Relaxed structures from a DFT study of interstitial Ar in GeO2 (P3121)

They can include metastable forms and reference structures, such as a clean host or a free molecule. Learned potentials proposed many of the starting structures, and made any amorphous part.

A periodic cell (ArGe24O48), relaxed in r2SCAN:
73
Lattice="-4.9875 -8.6387 0 -9.9751 0 0 0 0 -11.3487" pbc="T T T"
O -9.272 -4.645 -10.87
O -4.132 -4.633 -10.886
O -7.396 -0.77 -10.94
O -1.693 -0.404 -10.889
Ar -10.388 -7.922 -10.401
O -13.779 -7.248 -9.938
O -8.105 -6.937 -9.867
O -11.376 -3.057 -9.921
O -6.286 -3.058 -9.918
Ge -5.105 -4.278 -9.456
Ge -7.509 -8.531 -9.427
Ge -10.271 -4.342 -9.438
Ge -7.986 -0.084 -9.418
O -3.699 -1.128 -8.955
O -11.323 -5.657 -8.923
O -6.047 -5.639 -8.923
O -9.09 -1.289 -8.788
O -11.884 -8.326 -8.056
O -9.233 -3.989 -8.053
O -4.12 -3.816 -8.078
O -6.54 -8.278 -7.981
Ge -11.167 -6.78 -7.565
Ge -3.554 -2.233 -7.582
Ge -5.998 -6.67 -7.511
Ge -8.683 -2.417 -7.487
O -9.473 -7.057 -7.131
O -6.96 -2.546 -7.134
O -1.894 -2.486 -7.065
O -4.364 -6.947 -6.943
O -6.977 -5.971 -6.223
O -4.452 -1.618 -6.189
O -11.856 -6.038 -6.12
O -9.39 -1.798 -5.995
Ge -8.644 -6.291 -5.762
Ge -6.132 -1.873 -5.728
Ge -13.514 -6.227 -5.566
Ge -1.126 -1.887 -5.598
O -9.305 -4.719 -5.31
O -4.171 -4.628 -5.191
O -6.743 -0.324 -5.155
O -1.729 -0.318 -5.095
O -6.341 -2.98 -4.364
O -8.814 -7.279 -4.303
O -11.363 -3.022 -4.269
O -13.703 -7.259 -4.15
Ge -10.294 -4.368 -3.895
Ge -5.284 -4.288 -3.862
Ge -12.672 -8.616 -3.697
Ge -7.78 -8.583 -3.73
O -6.215 -5.725 -3.464
O -11.283 -5.712 -3.343
O -3.853 -1.271 -3.268
O -8.794 -1.263 -3.237
O -9.261 -4.013 -2.515
O -4.382 -3.921 -2.394
O -11.597 -8.282 -2.326
O -6.783 -8.203 -2.323
Ge -6.032 -6.647 -1.971
Ge -10.986 -6.677 -1.895
Ge -8.682 -2.459 -1.947
Ge -3.771 -2.357 -1.876
O -7.019 -2.797 -1.476
O -4.395 -6.956 -1.405
O -9.29 -6.83 -1.401
O -2.118 -2.661 -1.379
O -6.805 -5.731 -0.67
O -11.88 -5.976 -0.538
O -9.551 -1.896 -0.539
O -4.656 -1.681 -0.503
Ge -13.545 -6.232 -0.022
Ge -8.402 -6.083 -0.04
Ge -6.314 -2.085 -0.031
Ge -1.224 -2.036 -0.003

A periodic cell (ArGe24O48, charge +2), relaxed in r2SCAN with forces of up to 0.20 eV/Å left:
73
Lattice="-4.9875 -8.6387 0 -9.9751 0 0 0 0 -11.3487" pbc="T T T"
Ge -8.564 -6.249 -11.323
Ge -6.094 -1.898 -11.294
Ge -11.016 -1.823 -11.258
Ge -3.782 -6.457 -11.208
O -9.297 -4.712 -10.882
O -4.268 -4.823 -10.785
O -6.807 -0.352 -10.84
O -1.754 -0.291 -10.835
O -8.827 -7.298 -9.934
O -11.24 -2.977 -9.946
O -6.265 -2.987 -9.922
O -13.933 -7.494 -9.821
Ge -7.783 -8.622 -9.426
Ge -10.221 -4.328 -9.411
Ge -5.272 -4.343 -9.4
Ge -7.776 -0.108 -9.38
O -11.305 -5.647 -8.974
O -3.812 -1.346 -8.988
O -6.35 -5.633 -8.878
O -8.757 -1.49 -8.94
O -11.725 -8.3 -8.036
O -6.762 -8.291 -8.026
O -9.225 -4.054 -7.986
O -4.212 -3.979 -8.04
Ge -11.149 -6.708 -7.569
Ge -3.607 -2.396 -7.581
Ge -6.113 -6.738 -7.52
Ge -8.564 -2.49 -7.499
O -1.916 -2.61 -7.125
O -9.481 -6.969 -7.015
O -4.442 -6.95 -7.027
O -6.89 -2.748 -7.042
O -11.925 -5.979 -6.162
O -4.398 -1.702 -6.16
O -6.933 -6.132 -6.06
O -9.396 -1.721 -6.137
Ge -8.636 -6.174 -5.714
Ge -3.622 -6.204 -5.653
Ge -6.076 -1.948 -5.694
Ge -1.123 -1.88 -5.743
O -6.787 -0.375 -5.338
O -1.774 -0.299 -5.261
O -9.079 -4.564 -5.189
O -4.266 -4.644 -5.154
O -11.286 -2.893 -4.289
O -8.874 -7.279 -4.183
O -13.706 -7.243 -4.226
O -6.271 -2.904 -4.216
Ge -12.69 -8.631 -3.882
Ge -7.654 -8.629 -3.799
Ge -10.144 -4.143 -3.845
Ge -5.263 -4.267 -3.749
O -11.039 -5.62 -3.41
O -3.808 -1.218 -3.282
O -6.305 -5.592 -3.235
O -8.755 -1.236 -3.245
Ge -10.236 -7.055 -2.817
O -11.407 -8.328 -2.669
O -6.682 -8.251 -2.402
O -4.224 -3.863 -2.362
O -9.247 -3.837 -2.362
Ge -6.104 -6.672 -1.857
Ge -8.537 -2.301 -1.86
Ge -3.675 -2.27 -1.878
O -9.203 -7.026 -1.437
O -4.446 -7.005 -1.38
O -6.876 -2.583 -1.377
O -1.942 -2.5 -1.363
Ar -11.887 -4.656 -0.902
O -9.374 -1.612 -0.461
O -11.968 -6.395 -0.376
O -6.875 -6.002 -0.415
O -4.423 -1.612 -0.44

A periodic cell (ArGe24O48, charge +1, atomic moments summing to 0.9 μB), relaxed in r2SCAN with forces of up to 0.14 eV/Å left:
73
Lattice="-4.9875 -8.6387 0 -9.9751 0 0 0 0 -11.3487" pbc="T T T"
Ge -13.709 -6.509 -11.285
Ge -8.616 -6.213 -11.294
Ge -6.136 -1.993 -11.335
Ge -1.038 -1.676 -11.257
O -4.188 -4.87 -10.834
O -9.256 -4.64 -10.829
O -6.771 -0.445 -10.802
O -1.675 -0.135 -10.746
O -6.235 -3.075 -9.952
O -13.901 -7.504 -9.86
O -8.842 -7.261 -9.894
O -11.219 -2.828 -9.925
Ge -7.763 -8.547 -9.364
Ge -5.192 -4.395 -9.445
Ge -10.237 -4.221 -9.411
Ge -7.74 -0.09 -9.368
O -11.325 -5.546 -8.984
O -3.731 -1.338 -9
O -6.244 -5.709 -8.944
O -8.729 -1.45 -8.886
O -11.678 -8.23 -8.051
O -4.167 -3.974 -8.071
O -9.229 -4.006 -7.986
O -6.781 -8.255 -7.933
Ge -11.085 -6.635 -7.601
Ge -3.541 -2.398 -7.595
Ge -6.058 -6.71 -7.5
Ge -8.556 -2.468 -7.452
O -9.403 -6.882 -7.135
O -1.877 -2.648 -7.073
O -4.384 -6.952 -7.025
O -6.869 -2.723 -7.044
O -11.866 -5.985 -6.153
O -4.364 -1.684 -6.201
O -6.893 -5.963 -6.133
O -9.391 -1.741 -6.078
Ge -8.589 -6.184 -5.735
Ge -6.026 -1.947 -5.696
Ge -13.529 -6.243 -5.633
Ge -11.078 -1.985 -5.628
O -6.769 -0.401 -5.299
O -9.222 -4.636 -5.181
O -1.687 -0.384 -5.174
O -4.188 -4.675 -5.141
O -8.791 -7.24 -4.331
O -13.703 -7.312 -4.232
O -11.331 -3.066 -4.242
O -6.217 -2.924 -4.239
Ge -7.753 -8.571 -3.862
Ge -7.746 -0.093 -3.868
Ge -10.252 -4.383 -3.776
Ge -5.19 -4.264 -3.748
O -3.878 -1.216 -3.387
O -11.251 -5.764 -3.264
O -6.263 -5.566 -3.256
O -8.82 -1.372 -3.315
O -11.609 -8.496 -2.506
O -6.829 -8.201 -2.403
O -4.168 -3.817 -2.363
O -9.292 -3.96 -2.347
Ge -11.022 -6.947 -1.963
Ge -6.174 -6.659 -1.881
Ge -8.608 -2.401 -1.899
Ge -3.687 -2.175 -1.939
O -1.943 -2.04 -1.457
O -9.376 -6.956 -1.369
O -4.514 -7.032 -1.412
O -6.948 -2.69 -1.39
Ar -11.792 -4.347 -0.876
O -6.951 -5.957 -0.46
O -9.362 -1.622 -0.489
O -4.483 -1.623 -0.48
O -11.961 -6.668 -0.408

A periodic cell (ArGe24O48, charge +2), relaxed in r2SCAN with forces of up to 0.64 eV/Å left:
73
Lattice="-4.9875 -8.6387 0 -9.9751 0 0 0 0 -11.3487" pbc="T T T"
Ge -1.043 -1.759 -11.31
O -4.272 -4.713 -10.912
O -9.254 -4.524 -10.934
O -1.493 -0.097 -10.897
O -6.716 -0.374 -10.828
O -8.796 -7.252 -10.188
O -6.511 -3.117 -10.139
O -13.713 -7.235 -9.926
Ge -5.652 -4.6 -9.862
O -11.27 -2.801 -9.908
Ge -7.254 -7.853 -9.616
Ge -10.261 -4.189 -9.513
Ge -12.71 -8.602 -9.439
O -6.483 -6.111 -9.283
O -11.252 -5.576 -9.072
O -8.846 -1.226 -8.971
Ar -4.039 -1.312 -8.929
O -11.682 -8.196 -8.057
O -5.169 -4.57 -8.054
O -9.234 -3.887 -8.103
O -6.744 -8.176 -7.965
O -3.709 -4.318 -7.969
Ge -11.016 -6.617 -7.669
Ge -8.653 -2.309 -7.594
Ge -6 -6.58 -7.507
O -9.334 -6.808 -7.197
O -6.958 -2.494 -7.161
O -4.39 -7.03 -6.98
O -1.887 -2.753 -6.758
Ge -3.516 -3.291 -6.512
O -11.832 -5.916 -6.239
O -6.896 -5.787 -6.227
O -9.38 -1.587 -6.154
O -4.473 -1.906 -6.075
Ge -8.574 -6.118 -5.757
Ge -13.432 -6.319 -5.669
Ge -6.206 -1.915 -5.693
Ge -10.983 -1.825 -5.504
O -9.257 -4.576 -5.242
O -4.068 -4.599 -5.235
O -6.715 -0.324 -5.157
O -1.698 -0.258 -5.13
O -8.775 -7.19 -4.369
O -6.387 -3.064 -4.356
O -13.679 -7.222 -4.203
O -11.227 -2.882 -4.109
Ge -7.764 -8.502 -3.782
Ge -10.228 -4.302 -3.793
Ge -5.218 -4.215 -3.764
Ge -7.735 -0.005 -3.742
O -6.119 -5.652 -3.372
O -11.327 -5.622 -3.396
O -8.835 -1.31 -3.338
O -3.809 -1.206 -3.288
O -4.125 -3.839 -2.457
O -9.207 -3.985 -2.384
O -11.721 -8.269 -2.344
O -6.814 -8.143 -2.338
Ge -11.108 -6.662 -1.987
Ge -6.058 -6.63 -1.897
Ge -8.635 -2.383 -1.936
Ge -3.57 -2.251 -1.881
O -9.4 -6.809 -1.583
O -6.917 -2.553 -1.565
O -4.412 -6.954 -1.385
O -1.91 -2.423 -1.346
O -11.858 -5.957 -0.546
O -6.93 -5.818 -0.549
O -9.344 -1.657 -0.496
O -4.474 -1.723 -0.465
Ge -8.673 -6.067 -0.177
Ge -6.18 -1.924 -0.097
Ge -13.502 -6.259 -0.026

A periodic cell (ArGe24O48), relaxed in r2SCAN:
73
Lattice="-4.9875 -8.6387 0 -9.9751 0 0 0 0 -11.3487" pbc="T T T"
Ge -13.401 -6.358 -11.27
Ge -8.498 -6.274 -11.3
Ge -6.209 -1.908 -11.33
Ge -1.282 -1.929 -11.347
O -9.256 -4.725 -10.926
O -4.042 -4.731 -10.923
O -6.877 -0.394 -10.752
O -1.827 -0.355 -10.793
O -11.379 -3.076 -10.003
O -6.222 -3.077 -10.015
O -13.716 -7.246 -9.783
O -8.722 -7.218 -9.824
Ge -5.119 -4.364 -9.563
Ge -10.284 -4.376 -9.532
Ge -7.762 -8.616 -9.353
Ge -7.791 -0.015 -9.302
O -6.136 -5.722 -9.088
O -11.295 -5.701 -8.964
O -8.932 -1.293 -8.908
O -3.82 -1.308 -8.884
O -9.251 -4.014 -8.14
O -4.194 -3.993 -8.099
O -6.698 -8.264 -7.99
O -11.709 -8.293 -7.946
Ge -5.987 -6.694 -7.629
Ge -8.663 -2.452 -7.602
Ge -11.085 -6.699 -7.517
Ge -3.616 -2.431 -7.534
O -6.934 -2.522 -7.286
O -1.936 -2.642 -7.055
O -9.408 -6.98 -7.049
O -4.364 -6.971 -7.012
O -6.838 -5.873 -6.317
O -11.898 -5.95 -6.133
O -9.389 -1.855 -6.114
O -4.478 -1.815 -6.121
Ge -8.478 -6.189 -5.777
Ge -6.203 -1.95 -5.788
Ge -3.591 -6.214 -5.616
Ge -11.066 -2.054 -5.619
O -9.151 -4.635 -5.3
O -6.745 -0.391 -5.182
O -4.235 -4.64 -5.125
O -1.599 -0.44 -5.149
O -6.609 -3.158 -4.562
O -8.46 -7.14 -4.308
O -11.284 -3.185 -4.273
O -13.696 -7.285 -4.216
Ge -5.409 -4.219 -3.852
Ge -7.559 -8.535 -3.789
Ge -10.117 -4.451 -3.838
Ge -7.728 -0.038 -3.76
O -10.755 -6.04 -3.413
O -8.855 -1.306 -3.287
O -3.806 -1.059 -3.342
O -6.129 -5.7 -3.245
Ar -2.962 -4.997 -2.509
O -11.666 -8.414 -2.352
O -9.278 -3.966 -2.369
O -4.886 -3.348 -2.421
O -6.588 -8.275 -2.341
Ge -10.867 -6.919 -1.869
Ge -8.738 -2.364 -1.874
Ge -3.815 -2.066 -1.911
Ge -5.973 -6.714 -1.805
O -2.174 -2.5 -1.413
O -9.217 -7.143 -1.316
O -7.101 -2.594 -1.322
O -4.358 -7.107 -1.227
O -6.842 -5.962 -0.463
O -9.591 -1.705 -0.489
O -4.575 -1.444 -0.451
O -11.697 -6.276 -0.419

A periodic cell (ArGe24O48), relaxed in r2SCAN with forces of up to 0.27 eV/Å left:
73
Lattice="-4.9875 -8.6387 0 -9.9751 0 0 0 0 -11.3487" pbc="T T T"
Ge -8.618 -6.39 -11.281
Ge -6.023 -1.881 -11.286
O -4.34 -4.67 -10.991
O -1.776 -0.329 -11.02
O -9.15 -4.787 -10.808
O -6.593 -0.283 -10.799
O -13.836 -7.281 -10.107
O -11.073 -2.813 -10.064
O -8.859 -7.521 -9.943
O -6.202 -2.934 -9.878
Ge -12.693 -8.464 -9.499
Ge -5.258 -4.38 -9.51
Ge -10.133 -4.169 -9.496
Ge -2.727 -0.185 -9.541
O -3.535 -1.692 -9.062
O -6.355 -5.672 -9.025
O -11.402 -5.304 -9.03
O -8.669 -1.194 -8.985
O -6.695 -8.36 -8.174
O -11.848 -7.886 -8.071
O -4.157 -4.22 -8.129
O -9.086 -3.785 -8.142
Ge -6.148 -6.768 -7.653
Ge -11.241 -6.299 -7.595
Ge -3.452 -2.703 -7.591
Ge -8.487 -2.242 -7.586
Ar -9.406 -8.637 -7.091
O -4.484 -7.018 -7.14
O -9.558 -6.13 -7.138
O -1.763 -2.805 -7.101
O -6.817 -2.532 -7.106
O -6.938 -6.098 -6.218
O -9.362 -1.609 -6.186
O -12.068 -5.834 -6.122
O -4.253 -2.35 -6.035
Ge -3.723 -6.346 -5.7
Ge -8.602 -6.056 -5.671
Ge -11.021 -1.962 -5.711
Ge -5.96 -2.097 -5.632
O -1.83 -0.431 -5.32
O -6.476 -0.461 -5.174
O -4.455 -4.878 -5.127
O -8.999 -4.503 -4.969
O -13.733 -7.497 -4.38
O -8.846 -7.314 -4.441
O -6.338 -3.047 -4.2
O -11.209 -2.933 -4.248
Ge -7.605 -0.09 -3.869
Ge -2.81 -0.001 -3.915
Ge -5.325 -4.39 -3.695
Ge -10.178 -4.239 -3.682
O -8.613 -1.451 -3.4
O -3.856 -1.306 -3.352
O -11.185 -5.64 -3.328
O -6.466 -5.621 -3.188
O -6.76 -8.317 -2.519
O -11.713 -8.271 -2.41
O -4.215 -3.954 -2.398
O -9.269 -3.899 -2.21
Ge -6.185 -6.783 -1.893
Ge -11.072 -6.707 -1.926
Ge -8.487 -2.352 -1.896
Ge -3.61 -2.359 -1.947
O -4.459 -6.907 -1.556
O -1.918 -2.605 -1.505
O -9.425 -6.984 -1.387
O -6.852 -2.611 -1.321
O -11.94 -5.993 -0.567
O -9.361 -1.493 -0.625
O -4.375 -1.658 -0.514
O -6.937 -6.199 -0.415
Ge -11.02 -1.847 -0.172
Ge -3.659 -6.212 -0.146

A periodic cell (ArGe24O48), relaxed in r2SCAN with forces of up to 0.19 eV/Å left:
73
Lattice="-4.9875 -8.6387 0 -9.9751 0 0 0 0 -11.3487" pbc="T T T"
Ge -3.603 -6.238 -11.331
Ge -11.021 -1.94 -11.326
O -9.303 -4.807 -11.114
O -4.209 -4.652 -10.848
O -1.722 -0.388 -10.848
O -6.688 -0.293 -10.78
O -6.475 -3.012 -10.14
O -13.812 -7.32 -9.951
O -8.655 -7.251 -9.901
O -11.092 -2.987 -9.908
Ge -10.107 -4.417 -9.599
Ge -5.388 -4.275 -9.591
Ge -12.748 -8.62 -9.41
Ge -7.639 -8.603 -9.408
O -6.344 -5.681 -9.137
O -11.199 -5.636 -8.963
O -8.811 -1.319 -8.932
O -3.778 -1.23 -8.945
O -8.798 -4.136 -8.446
O -6.552 -8.221 -8.064
O -4.659 -3.775 -8.082
O -11.785 -8.195 -7.991
Ge -6.025 -6.575 -7.652
Ge -8.591 -2.568 -7.687
Ge -3.842 -2.322 -7.571
Ge -11.048 -6.66 -7.538
O -4.323 -6.364 -7.22
O -9.386 -6.999 -7.069
O -2.268 -2.913 -7.087
O -6.989 -2.427 -7.007
O -9.699 -2.636 -6.339
Ar -9.19 -0.127 -6.269
O -6.857 -6.063 -6.188
O -11.807 -5.878 -6.138
O -4.528 -1.543 -6.148
Ge -8.51 -6.377 -5.667
Ge -3.534 -5.945 -5.683
Ge -11.305 -2.328 -5.736
Ge -6.173 -1.789 -5.582
O -1.784 -0.682 -5.268
O -9.102 -4.839 -5.095
O -4.194 -4.409 -5.146
O -6.622 -0.187 -5.012
O -8.654 -7.452 -4.287
O -13.655 -6.975 -4.225
O -11.381 -3.238 -4.232
O -6.372 -2.924 -4.243
Ge -10.164 -4.422 -3.766
Ge -5.275 -4.213 -3.755
Ge -2.654 -0.165 -3.822
Ge -12.734 -8.404 -3.713
O -6.245 -5.636 -3.37
O -8.825 -1.138 -3.386
O -11.133 -5.765 -3.199
O -3.744 -1.405 -3.231
O -6.543 -8.334 -2.515
O -9.157 -3.838 -2.451
O -4.321 -3.948 -2.29
O -11.833 -8.238 -2.212
Ge -6.01 -6.732 -2.004
Ge -8.596 -2.238 -2.013
Ge -3.595 -2.422 -1.798
Ge -11.036 -6.742 -1.745
O -6.907 -2.42 -1.546
O -4.357 -6.921 -1.431
O -9.373 -7.157 -1.349
O -1.925 -2.681 -1.32
O -6.852 -6.069 -0.596
O -9.386 -1.635 -0.549
O -11.883 -5.978 -0.397
O -4.429 -1.688 -0.427
Ge -8.494 -6.343 -0.051
Ge -6.147 -1.838 -0.07

A periodic cell (ArGe54O108), relaxed in r2SCAN:
163
Lattice="7.4813 -4.3193 -11.3487 0 8.6387 -11.3487 7.4813 4.3193 11.3487" pbc="T T T"
O 8.032 2.493 -17.374
Ge 6.331 2.338 -16.954
O 5.734 3.923 -16.484
O 8.627 5.615 -15.601
O 3.71 5.671 -15.569
Ge 9.653 4.255 -15.161
Ge 7.211 -0.061 -15.129
Ge 4.709 4.306 -15.097
O 11.137 7.274 -14.682
O 8.625 2.926 -14.644
O 6.157 7.354 -14.576
O 10.664 4.622 -13.762
O 8.221 0.308 -13.725
O 5.705 4.682 -13.693
Ge 11.306 6.189 -13.3
Ge 8.85 1.878 -13.238
Ge 6.267 6.269 -13.184
O 2.952 5.792 -12.791
O 5.537 1.668 -12.745
O 7.935 6.008 -12.7
O 10.516 6.884 -11.885
O 8.04 2.59 -11.84
O 5.333 6.932 -11.834
Ge 3.668 6.543 -11.373
Ge 13.739 6.59 -11.358
Ge 8.857 6.672 -11.356
Ge 6.367 2.364 -11.35
O 8.229 -0.375 -10.876
O 5.736 3.936 -10.872
O 10.717 3.932 -10.873
O 2.594 7.867 -10.946
O 13.2 8.192 -10.865
O 8.305 8.272 -10.902
O 8.622 -2.955 -9.95
O 6.195 1.321 -9.935
O 11.168 1.321 -9.934
O 13.556 5.541 -9.946
O 3.642 5.578 -9.906
O 8.683 5.638 -9.936
Ge 7.241 -0.012 -9.456
Ge 4.753 4.301 -9.452
Ge 9.729 4.305 -9.459
Ge 12.227 8.627 -9.457
Ge 1.971 8.542 -9.433
Ge 7.457 8.733 -9.435
O 6.175 -1.319 -8.952
O 8.695 2.97 -8.968
O 11.174 7.304 -8.972
O 6.288 7.484 -8.973
O 3.74 2.969 -8.924
O 0.877 7.33 -8.794
O 8.258 0.349 -8.055
O 10.745 4.675 -8.063
O 5.787 4.769 -8.107
O 3.057 8.96 -8.079
O 3.354 0.37 -8.021
O 8.466 8.977 -8.017
O 13.219 9.013 -8.047
Ge 6.361 -2.378 -7.553
Ge 8.907 1.912 -7.572
Ge 11.373 6.244 -7.572
Ge 6.395 6.344 -7.623
Ge 3.947 1.938 -7.509
Ge 1.282 6.192 -7.504
O 8.034 -2.626 -7.064
O 10.582 1.672 -7.084
O 2.997 6.023 -7.133
O 8.05 6.037 -7.113
O 13.043 6.019 -7.064
O 5.625 1.71 -7.046
O 8.112 2.629 -6.165
O 13.085 2.573 -6.158
O 10.557 6.94 -6.168
O 5.508 6.981 -6.232
O 5.609 -1.678 -6.111
O 10.502 -1.746 -6.147
O 3.091 2.626 -6.128
Ge 11.406 2.362 -5.681
Ge 3.843 6.696 -5.736
Ge 8.875 6.713 -5.71
Ge 8.828 -1.951 -5.641
Ge 3.94 -1.89 -5.597
Ge 1.42 2.351 -5.643
Ge 6.448 2.403 -5.647
O 0.748 3.913 -5.182
O 5.782 3.972 -5.207
O 10.824 3.961 -5.221
O 3.187 8.246 -5.219
O 8.192 8.26 -5.238
O 8.246 -0.375 -5.122
O 3.28 -0.338 -5.108
O 6.132 9.949 -4.352
O 11.197 1.308 -4.277
O 3.676 5.627 -4.339
O 8.695 5.632 -4.324
O 1.245 1.331 -4.212
O 6.224 1.359 -4.241
O 13.598 5.562 -4.239
Ge 9.768 4.322 -3.854
Ge 7.143 8.6 -3.862
Ge 12.212 -0.058 -3.823
Ge 4.752 4.335 -3.82
Ge 2.293 0.018 -3.681
Ge 7.236 0.015 -3.725
O 8.783 2.926 -3.436
O 13.668 2.91 -3.304
O 3.738 2.988 -3.314
O 6.124 7.261 -3.349
O 11.152 7.283 -3.292
O 8.704 11.652 -3.24
O 8.149 8.942 -2.46
O 13.247 0.274 -2.425
O 5.733 4.686 -2.396
O 10.706 4.669 -2.395
O 3.355 0.397 -2.315
O 8.243 0.411 -2.328
Ge 8.954 1.981 -1.958
Ge 13.879 1.838 -1.918
Ge 3.974 1.997 -1.876
Ge 11.346 6.228 -1.887
Ge 6.354 6.259 -1.908
Ge 8.775 10.486 -1.917
O 0.593 1.627 -1.423
O 10.597 1.688 -1.403
O 5.668 1.828 -1.381
O 3.046 5.98 -1.407
O 8.023 6.014 -1.414
O 5.48 10.236 -1.44
O 8.171 2.901 -0.668
O 13.098 2.541 -0.496
O 3.045 2.676 -0.53
O 5.531 6.949 -0.508
O 10.526 6.93 -0.488
O 7.92 11.09 -0.509
Ge 1.38 2.379 -0.032
Ge 11.417 2.388 -0.003
Ge 6.574 2.56 -0.03
Ge 3.867 6.678 -0.005
Ge 8.853 6.68 -0.004
O 5.725 4.01 0.487
O 10.866 3.986 0.484
O 8.199 8.24 0.486
Ar 4.572 0.716 0.945
O 11.205 1.336 1.403
O 8.745 5.618 1.403
O 6.849 1.686 1.485
Ge 4.727 4.31 1.918
Ge 9.864 4.352 1.895
Ge 7.181 8.582 1.889
O 3.638 3.018 2.419
O 8.879 3.002 2.396
O 6.205 7.205 2.382
O 5.773 4.617 3.308
O 8.196 8.942 3.29
Ge 3.759 1.872 3.763
Ge 8.971 1.961 3.805
Ge 6.425 6.176 3.802
O 5.454 1.604 4.202
O 8.098 5.947 4.305
O 10.621 1.73 4.35
O 7.995 2.608 5.125
Ge 6.313 2.339 5.566
O 5.695 3.902 6.091

A periodic cell (ArGe54O108, charge +2), relaxed in r2SCAN with forces of up to 0.24 eV/Å left:
163
Lattice="7.4813 -4.3193 -11.3487 0 8.6387 -11.3487 7.4813 4.3193 11.3487" pbc="T T T"
O 7.979 2.599 -17.595
Ge 6.311 2.385 -17.05
O 5.728 3.961 -16.544
O 6.162 1.304 -15.662
O 8.509 5.5 -15.727
O 3.679 5.669 -15.608
Ge 7.195 -0.027 -15.164
Ge 9.653 4.308 -15.177
Ge 4.724 4.336 -15.139
O 8.755 2.864 -14.804
O 6.184 7.348 -14.666
O 11.169 7.28 -14.712
O 10.708 4.692 -13.838
O 8.184 0.33 -13.738
O 5.742 4.713 -13.745
Ge 8.842 1.894 -13.315
Ge 6.339 6.295 -13.255
Ge 11.32 6.265 -13.273
O 5.585 1.695 -12.813
O 8.019 6.068 -12.778
O 3.064 5.967 -12.723
O 8.051 2.678 -11.951
O 5.521 7.009 -11.855
O 10.498 6.984 -11.893
Ge 11.281 2.534 -11.472
Ge 8.773 -2.013 -11.384
Ge 6.389 2.412 -11.414
Ge 8.824 6.779 -11.376
Ge 3.876 6.683 -11.334
O 10.632 4.085 -10.989
O 5.735 3.968 -10.917
O 8.216 8.357 -10.89
O 8.223 -0.436 -10.839
O 13.217 8.121 -10.816
O 3.077 8.177 -10.823
O 8.385 -3.174 -10.09
O 6.215 1.377 -10
O 11.317 1.504 -10.014
O 13.479 5.333 -10.045
O 8.626 5.727 -9.964
O 3.71 5.642 -9.922
Ge 1.748 8.305 -9.687
Ge 7.198 0.018 -9.474
Ge 4.749 4.289 -9.489
Ge 9.671 4.386 -9.519
Ge 12.177 8.61 -9.478
Ge 7.238 8.732 -9.467
O 0.811 6.872 -9.205
O 8.689 2.995 -9.072
O 6.08 -1.25 -8.985
O 3.702 2.977 -8.966
O 11.1 7.314 -8.98
O 6.202 7.377 -9.018
O 8.223 0.406 -8.086
O 5.777 4.691 -8.108
O 10.701 4.687 -8.117
O 13.195 9.024 -8.094
O 2.325 8.465 -7.963
O 3.791 8.624 -8.002
O 8.243 9.032 -8.044
Ge 6.386 6.275 -7.657
Ge 6.283 -2.341 -7.615
Ge 3.928 1.929 -7.561
Ge 8.869 1.979 -7.634
Ge 1.208 6.1 -7.634
Ge 11.296 6.258 -7.58
O 7.979 -2.521 -7.178
O 5.609 1.713 -7.103
O 10.549 1.757 -7.14
O 2.883 5.803 -7.118
O 8.027 6.045 -7.085
O 12.976 6.027 -7.112
O 5.62 10.048 -6.685
Ge 3.963 9.566 -6.506
O 5.448 6.908 -6.277
O 5.554 -1.681 -6.151
O 8.078 2.684 -6.217
O 13.014 2.705 -6.15
O 10.504 6.958 -6.167
O 10.486 -2.014 -6.054
O 3.154 2.645 -6.135
Ge 3.817 6.487 -5.805
Ge 8.742 -1.978 -5.704
Ge 3.883 -1.905 -5.653
Ge 6.416 2.422 -5.699
Ge 11.31 2.43 -5.702
Ge 8.831 6.74 -5.675
Ge 1.521 2.385 -5.559
O 3.322 8.238 -5.287
O 8.3 -0.379 -5.155
O 0.796 3.94 -5.17
O 5.736 3.97 -5.193
O 10.712 4 -5.204
O 8.162 8.3 -5.194
O 3.267 -0.339 -5.146
O 11.132 1.32 -4.342
O 6.233 1.37 -4.293
O 3.668 5.617 -4.3
O 8.647 5.686 -4.27
O 1.293 1.347 -4.161
O 6.335 10.1 -4.043
Ge 7.248 0.03 -3.785
Ge 12.181 0.011 -3.82
Ge 4.735 4.292 -3.776
Ge 9.697 4.354 -3.797
Ge 2.323 -0.006 -3.692
Ge 7.266 8.639 -3.712
O 13.635 2.951 -3.355
O 8.668 3.007 -3.323
O 6.165 7.338 -3.273
O 11.172 7.313 -3.32
O 3.683 2.991 -3.237
O 8.725 11.638 -3.23
O 13.174 0.336 -2.404
O 8.247 0.394 -2.377
O 5.72 4.709 -2.38
O 10.717 4.692 -2.398
O 3.378 0.345 -2.32
O 8.318 8.933 -2.334
Ge 13.84 1.9 -1.949
Ge 8.899 1.963 -1.915
Ge 11.388 6.248 -1.932
Ge 6.387 6.255 -1.897
Ge 8.877 10.533 -1.859
Ge 3.901 1.952 -1.815
O 0.565 1.677 -1.511
O 10.587 1.736 -1.469
O 3.045 6.03 -1.473
O 8.051 5.992 -1.407
O 5.479 10.243 -1.407
O 5.583 1.867 -1.305
O 13.081 2.574 -0.506
O 8.147 2.667 -0.481
O 5.547 6.931 -0.468
O 10.591 6.933 -0.507
O 7.969 11.177 -0.478
O 2.994 2.539 -0.425
Ge 11.396 2.385 -0.038
Ge 8.933 6.656 -0.028
Ge 6.3 10.86 0.026
Ge 6.482 2.532 0.058
O 6.027 4.212 0.421
O 10.818 3.962 0.49
O 8.261 8.202 0.495
O 11.164 1.303 1.338
O 8.724 5.611 1.382
O 6.255 1.503 1.472
Ge 5.451 5.248 1.681
Ge 7.176 8.47 1.839
Ge 9.799 4.304 1.887
O 6.318 6.909 2.34
Ar 3.38 2.985 2.438
O 8.722 3.001 2.371
O 5.769 4.656 3.317
O 10.758 4.684 3.32
O 7.998 8.809 3.36
Ge 8.903 1.952 3.778
Ge 6.469 6.114 4.052
O 10.57 1.717 4.278
O 8.147 5.935 4.426
O 8.096 2.704 5.167
Ge 6.511 2.414 5.831
O 5.756 3.978 6.138
